| Compound | Space group | Method | Result | measured |
|---|---|---|---|---|
| epsilon-Cu₃Sn | Cmcm, No. 63 | r²SCAN | bulk modulus B 125 GPa | Cu3Sn (Pmmn): bulk modulus 113.8 GPa (ultrasonic pulse-echo) |
| tetragonal Cu₄Si₅O₁₂ | I4̄, No. 82 | r²SCAN | calculated energy band gap 2.7 eV | - |
| trigonal TiSeS | P3̄m1, No. 164 | r²SCAN+D4 | ΔH_f -1.4 eV per atom | - |
| Mg5Cd24SnSe30 | P1 | HSEsol | total magnetic moment per atom 0.0 μB/atom | - |
| trigonal ordered Hf₀.₅Zr₁.₅N(202̄1) slab | P3̄m1, No. 164 | r²SCAN | work function φ 3.5 eV | - |
| trigonal Sr₂Ca₅Zn₂As₂Se₆ | P3m1, No. 156 | r²SCAN+rVV10 | rigidity modulus 27 GPa; Young's modulus 69 GPa | - |
| Lu3ScO6 | R-3 | r²SCAN | calculated energy band gap 4.8 eV | - |
| tetragonal platinum zinc aluminum silicide Pt₂ZnAl₂Si | P4̄m2, No. 115 | r²SCAN | bulk modulus B 147 GPa | - |